First-principles data

- Y8Si5C (I-4), +1.2% biaxial strain in the (001) plane: DFT (PBEsol) computed band-gap energy 0.00 eV
- cubic VInF$_3$ (Pm$\bar{3}$m), -1% biaxial strain in the (111) plane: evGW@r²SCAN computed band-gap energy 3.35 eV
- tetragonal MgAgZn$_2$ (P4/mmm): HISS computed band-gap energy 0.00 eV
- orthorhombic SiO$_2$ (Ibam), -3.6% biaxial strain in the (010) plane: HISS computed band-gap energy 8.86 eV [expt.: unstrained SiO2 (amorphous, fused silica): band gap = 9.0 eV (298 K)]
- V2Co3Ni (Cmmm), at 10 GPa: hybrid DFT (HSE06) computed band-gap energy 0.00 eV
- trigonal Ge$_3$S$_2$Se$_2$Te$_2$ (P3m1): r²SCAN+rVV10 computed band-gap energy 0.00 eV
- cubic Hf$_2$TiAl (Fm$\bar{3}$m): DFT (PBEsol) computed band-gap energy 0.00 eV
- orthorhombic VPd$_5$ (Cmmm): hybrid DFT (HSE06) computed band-gap energy 0.00 eV
- orthorhombic BeHg$_3$S$_2$Se$_2$ (Fmm2), +1% biaxial strain in the (001) plane: r²SCANh computed band-gap energy 1.08 eV
- tetragonal ordered NbSi$_{0.75}$Ge$_{0.25}$S (I$\bar{4}$2m): hybrid DFT (HSE06) computed band-gap energy 0.00 eV
- orthorhombic PNO (I2$_1$2$_1$2$_1$), -1.6% uniaxial strain along [100]: hybrid DFT (HSE06) computed band-gap energy 6.69 eV
- monoclinic HfMoGe$_4$ (C2/m): HISS computed band-gap energy 0.00 eV
- AgZn2GaTe4 (I-42m): r²SCAN0 computed band-gap energy 2.64 eV
- rutile MgF$_2$, +3% shear strain between [001] and [110]: optB88-vdW computed band-gap energy 6.87 eV [expt.: unstrained MgF2 (P42/mnm): band gap = 12.4 eV (reflectance)]
- rhombohedral CaLa$_2$Ir (R3m), at 6 GPa: DFT (PBEsol) computed band-gap energy 0.00 eV
- tetragonal NbZn$_2$Mg (P4/mmm): DFT (PBEsol) computed band-gap energy 0.00 eV
- PbSn3Te4 (Cmmm): mBJ computed band-gap energy 0.32 eV
- tetragonal ordered Mg$_{0.5}$Cd$_{0.25}$Zn$_{0.25}$Se (P$\bar{4}$m2): DFT (PBEsol) computed band-gap energy 1.55 eV
- orthorhombic LaMoN$_3$ (Pmc2$_1$), +1.6% uniaxial strain along [010], other dimensions held: r²SCAN+SOC computed band-gap energy 1.05 eV
- monoclinic Ba$_4$Sb$_3$AsO$_{14}$ (C2/m): DFT (r2SCAN) computed band-gap energy 1.65 eV
- cubic W$_3$V (Fm$\bar{3}$m): DFT (LDA) computed band-gap energy 0.00 eV
- Sr3Al2As4 (C2/c): DFT (r2SCAN) computed band-gap energy 1.55 eV
- SrSnS2 (Cm), on the lattice of SrSnSe2: DFT (r2SCAN) computed band-gap energy 1.14 eV
- monoclinic ordered TaAs$_{0.25}$P$_{0.75}$ (Cm): HSE03 computed band-gap energy 0.00 eV
- orthorhombic Mg$_3$TaN$_3$ (Cmcm): TM (remark: doubtful: the gap is so narrow that the bands may be crossed or inverted) computed band-gap energy 0.06 eV
- InSb (P42/mnm): hybrid DFT (HSE06) computed band-gap energy 0.42 eV [expt.: InSb (cubic, F-43m): band gap = 0.18 eV (300 K)]
- orthorhombic ordered Zn$_{0.25}$Hg$_{0.75}$Se (Amm2): HSE12s computed band-gap energy 0.41 eV
- rhombohedral SrCuZnGa (R3m): HISS computed band-gap energy 0.00 eV
- hexagonal KTlO$_2$ (P6$_3$/mmc), on the lattice of KInO2: hybrid DFT (HSE06) computed band-gap energy 2.51 eV
- HgZnCdSe3 (Cc): DD-r²SCANH computed band-gap energy 1.24 eV
- monoclinic NaAlSe$_2$ (C2): hybrid DFT (HSE06) computed band-gap energy 3.67 eV
- Na3WO3F3 (R3): hybrid DFT (HSE06) computed band-gap energy 6.19 eV